Calculated properties

- WTi₃C₄ [R-3m]: PBEsol lattice parameter along the a axis 3.040 Å, cell length c 29.92 Å
- β-tin nitride(0001) surface, 5.2 Å film: PBE E_vac − EF 5.68 eV
- lithium oxide [R-3m], substitutional cadmium impurity at the lithium site, under +1.6% of biaxial strain in the (111) plane, 1 in 16: PBE (remark: doubtful: the moment doesn't fit the electron count, so bands are partly filled on this k-mesh) net spin magnetisation per cell 0.531 μ_B, largest single-site spin moment (m_max) 0.076 μ_B
- MgNi₂P(1 0 0) surface [Pnma], 16.0 Å film: PBEsol E_vac − EF 3.51 eV
- hafnium titanate(1 1 0) surface [Pmc2₁], 7.1 Å film: LDA+U ionisation energy 7.70 eV
- MoTe₄Br, neutral molybdenum monovacancy in a sheet, 36-atom cell: PBE E_vac − E_CBM 4.13 eV
- FeSi-type RuSi [P213], neutral Si-on-Ru antisite, 32-atom cell: r²SCAN largest single-site spin moment (m_max) 0.001 μ_B
- cadmium tetraphosphide(0 1 0) surface [P2₁/c], 10.2 Å film: r²SCAN (remark: doubtful: the cells may differ in a second way, such as a distortion that only some of them made, so their differences needn't come from the stated change) calculated lowest direct bandgap 0.591 eV [observed: bulk CdP4 (P21/c): band gap 0.91 eV]
- PbSnSSe [R3m]: PBEsol mean atomic volume 25.9 Å³ per atom
- Ta2AgAl5 [P4/mmm], neutral Al vacancy (next to 8 Al and 4 Ta), 32-atom cell: r²SCAN average outward displacement of the defect's nearest neighbors -0.012 Å, maximum change in position of a host atom 0.057 Å
- CsCl-type MnZn, substitutional gallium impurity at the zinc site, 1 in 16: r2SCAN+rVV10 (remark: doubtful: it includes the strain energy of another functional's geometry) substitution energy -0.08 eV
- GaAlInP₃(11-20) surface [P3m1], 7.9 Å film: SevenNet-l3i5 (machine-learned potential) surface energy γ 0.66 J/m²